First-principles data

AlGeTaO6 (space group P42nm) by DD-r2SCANH → calculated E_gap 4.49 eV
C7H8Cl2O4 (space group C2), 2 GPa by r2SCAN+D3(BJ) → calculated E_gap 3.96 eV
Al3CoAg2Mo2 (space group P4mm) by DFT-LDA → calculated E_gap 0.00 eV
SnS2 (tin disulfide) (space group P42/nmc) by B3PW91 → calculated E_gap 2.06 eV [expt.: SnS2 (P-3m1): band gap = 2.28 eV (single crystal, 300 K, indirect, XPS and IPES)]
C4H8N10S8 (space group P-1) by rVV10 → calculated E_gap 0.89 eV
GeS2 (germanium disulfide) (space group I-42d), +2% biaxial strain parallel to (100) by DD-RSH-CAM → calculated E_gap 4.50 eV [expt.: unstrained GeS2 (phase not stated): band gap = 3.4 eV]
SiS2 (silicon disulfide) (space group P63/mmc) by HSE06+D3(BJ) → calculated E_gap 0.46 eV
C18H10Cl2O2S2 (space group P-1) by DD-RSH-CAM → calculated E_gap 3.07 eV [expt.: optical gap = 2.08 eV (295 K, optical spectroscopy)]
VTi3B4 (space group Cm) by r2SCAN meta-GGA → calculated E_gap 0.00 eV
Co8W2NbTa (space group P3m1), -4.5% axial strain along [1-100] at fixed cross-section by HISS+SOC → calculated E_gap 0.00 eV
Cu4Zr6ScY (space group Pmm2) by r2SCAN meta-GGA → calculated E_gap 0.00 eV
V2ZnMgO6 (space group Amm2), spin-parallel state by r2SCAN meta-GGA → calculated E_gap 1.73 eV
C6H9N3S2 (space group P21), +1.2% biaxial strain parallel to (001) by r2SCAN-L → calculated E_gap 2.08 eV
InMg2NaSe4 (space group Ama2) by HSE06 hybrid DFT → calculated E_gap 2.05 eV
Cd2K2STeSe (space group Cm) by PBEsol0 → calculated E_gap 2.81 eV
Be4Cd2Se3Te3 (space group P3m1), +0.8% biaxial strain parallel to (0001) by CAM-B3LYP → calculated E_gap 4.00 eV